{"compound": "CeCu2Si2", "space_group": "I4/mmm, tetragonal", "experimental value": "ordered moment 0.1 μB (for Ce, spin-density wave, stoichiometric, approximate, neutron scattering)", "method": "AM05", "spin moment of Ce [μB]": 0.00}
{"compound": "Ce6Si4S17", "space_group": "P-1", "method": "revPBE", "spin moment of Ce [μB]": 1.01}
{"compound": "tetragonal CeC2", "space_group": "I4/mmm", "experimental value": "ordered moment 1.74 μB (for Ce, 5 K, neutron powder diffraction)", "method": "optB88-vdW", "spin moment of Ce [μB]": 0.00}
{"compound": "rock salt cerium monosulfide", "experimental value": "ordered moment 0.57 μB (cubic, for Ce, 4.2 K)", "method": "DFT-PBE", "spin moment of Ce [μB]": 0.51}
{"compound": "monazite cerium orthophosphate", "method": "r²SCAN+rVV10", "spin moment of Ce [μB]": 0.95}
{"compound": "MgCu2-type CePt2", "method": "PBE0", "spin moment of Ce [μB]": 1.00}
{"compound": "CeCo3B2", "space_group": "P6/mmm, hexagonal", "method": "BEEF-vdW", "spin moment of Ce [μB]": 0.00, "spin moment of Co [μB]": 0.00}
{"compound": "cerium tetraboride", "space_group": "P4/mbm, tetragonal", "method": "DFT-HSE06", "spin moment of Ce [μB]": 0.90}